First-principles data

PBEsol+D3 gives Sr2SnGaSi [Pm, No. 6] an electronic DOS in a window of about ±0.2 eV centered on the Fermi energy of 0.458 states/eV per atom.

PET-OMAD-S (machine-learned potential) predicts that Al5GaSn [P4/mmm, No. 123] has an elastic constant C44 of 6.04 GPa, a νH of 0.425, an aggregate compressional wave velocity VP of 4.375 km s⁻¹, a transverse sound velocity vt of the polycrystalline aggregate of 1.583 km s⁻¹ and a Debye temperature from elastic constants of 200.6 K.

r²SCAN+D3(BJ)-ATM predicts that Li2CdI4 [P-42m] (+2.4% biaxial strain in the (001) plane, other dimensions held) has a calculated min. direct gap of 3.102 eV.

PBEsol predicts that Pd2CuAu [P4/mmm, No. 123] has an electronic DOS in a window of about ±0.2 eV centered on the Fermi energy of 0.750 states/eV per atom and a mean Fermi velocity ⟨vF⟩ of 4.217 10⁵ m/s.

PBEsol gives Al3BN2P2 [P-4m2, No. 115] (under 8 GPa pressure) a lowest zone-center optical phonon frequency (negative if imaginary) of 134.1 cm-1.

r2SCAN gives CsPdBr3 [C2/m, No. 12] (+1.5% (100) biaxial strain) an E_strain of 0.603 meV per atom and a direction-averaged in-plane stress σip (positive for tension) of 0.167 GPa.

PBEsol gives SrInClBr2 [P21/m, No. 11] (biaxially strained by +2.4% in the (001) plane, cell otherwise fixed) a low-frequency dielectric constant of 11.5.

r2SCAN gives MgCd3S4 [P-43m] (-2.4% biaxial strain in the (001) plane, other dimensions held) an E_strain of 11.80 meV per atom and a direction-averaged in-plane stress σip (positive for tension) of -3.362 GPa.

TASK gives AlSn3C3N [Pm, No. 6] an orientationally averaged effective hole mass (harmonic average) of 0.365 mₑ.

r2SCAN gives Pb3Sn2Se2Te3 [R3m, No. 160] a calculated min. direct gap of 0.503 eV.

r2SCAN gives WMoGe2Si2 [Cm, No. 8] a volume per atom of 14.2 A^3/atom.

r²SCAN+D3(BJ) predicts that Sr2GeSiN4 [I-4, No. 82] has a calculated electronic band gap of 4.05 eV.

HSEsol predicts that Sr2YFeO6 [Fm-3m, No. 225] (remark: not the ground state) has an isotropic shear modulus μ (Hill approximation) of 76.79 GPa, an E_VRH of 199.4 GPa, an elastic constant C11 of 329.4 GPa, an elastic constant C12 of 82.30 GPa, an elastic constant C44 of 55.28 GPa and a maximum spin magnetic moment on a single atom of 2.683 μB.

HSE06+D3(BJ) predicts that In3Ga5Se5S3 [P3m1, No. 156] (under 3 GPa pressure) has a calculated min. direct gap of 1.700 eV.

r2SCAN gives FeN4 (iron tetranitride) [P-1, No. 2] (-1% (001) biaxial strain) a lowest zone-center optical phonon frequency (negative if imaginary) of 332.4 cm-1.

SevenNet-0 (machine-learned potential) gives Au3GeBi2 [I4/mmm, No. 139] (remark: doubtful: it relaxed to a cell whose proportions differ from the given one's by over 8%) a formation energy of 0.07 eV/atom.

r2SCAN gives Ta2Ru [I4/mcm, No. 140] a formation energy of -0.12 eV/atom.

HSE06 predicts that Ba2HFCl2 [P-4m2, No. 115] has a conduction-band effective mass of 0.56 mₑ.

MVS gives PtPdNi2Si2 [P4mm] a calculated electronic band gap of 0.00 eV.

PBEsol gives Si4C3Ge [P-43m] (-0.5% biaxial strain in the (001) plane) an electronic DOS in a window of about ±0.2 eV centered on the Fermi energy of 0.138 states/eV per atom, an E_strain of 0.618 meV per atom and a direction-averaged in-plane stress σip (positive for tension) of -1.485 GPa.

AM05 gives TiSn [P63/mmc] (remark: without LO-TO splitting) a maximum zone-center phonon frequency (no LO-TO splitting) of 278 cm-1.

r²SCAN+D4 gives KInO2 [P63/mmc, No. 194] (+1% (11-20) biaxial strain) (remark: without LO-TO splitting) a maximum zone-center phonon frequency (no LO-TO splitting) of 513 cm-1.

HISS gives CoCuAl [I4mm, No. 107] (ε_[110] = -1.2%, uniaxial) a calculated electronic band gap of 0.00 eV.

LDA (VWN) predicts that Sc3Ni2Zn [P4/mmm] has an electronic DOS in a window of about ±0.2 eV centered on the Fermi energy of 0.725 states/eV per atom.

LDA predicts that Mn2Fe4AlIn5 [I4/mmm, No. 139] has a calculated electronic band gap of 0.00 eV.

SevenNet-0 (machine-learned potential) predicts that AgGaTe2 (silver gallium ditelluride) [C2, No. 5] has a volume per atom of 31.8 A^3/atom. In the lab, AgGaTe2 (I-42d) shows a volume of 29.51 Å³/atom (diffraction).

r2SCAN predicts that BaZrSb2O8 [P-3m1, No. 164] (remark: doubtful) has an orientationally averaged effective hole mass (harmonic average) of 2.686 mₑ.

PET-OMat-S (machine-learned potential) gives Zn2YSnN [P4/mmm, No. 123] a formation energy of -0.31 eV/atom.

r²SCAN+D3(BJ) gives Ti2PtS4Se2 [P3m1, No. 156] a cell parameter a of 3.503 Å, a unit-cell parameter c of 17.05 Å, a D_calc of 5.286 g/cc and a mean nearest-neighbour distance of 2.439 Å.

SevenNet-0 (machine-learned potential) gives CdSnPAs [Cc, No. 9] an isotropic shear modulus μ (Hill approximation) of 14.84 GPa, an E_VRH of 40.49 GPa, a maximum phonon frequency at Γ (simulation cell) of 303.1 cm-1, a νH of 0.364, an aggregate compressional wave velocity VP of 3.698 km s⁻¹ and a transverse sound velocity vt of the polycrystalline aggregate of 1.710 km s⁻¹.

r2SCAN gives SrN2 (strontium pernitride) [C2/c, No. 15] a D_calc of 4.194 g/cc, a mean nearest-neighbour distance of 1.643 Å, a cell parameter a of 6.660 Å, a b of 4.141 Å, a unit-cell parameter c of 6.850 Å and a conventional unit-cell parameter β of 104.2 °.

PET-OMat-S (machine-learned potential) gives V2Te [I4/mmm] an isotropic shear modulus μ (Hill approximation) of 41.54 GPa, an E_VRH of 111.4 GPa, an elastic constant C11 of 199.1 GPa, an elastic constant C12 of 62.14 GPa, an elastic constant C13 of 84.18 GPa and an elastic constant C33 of 189.8 GPa.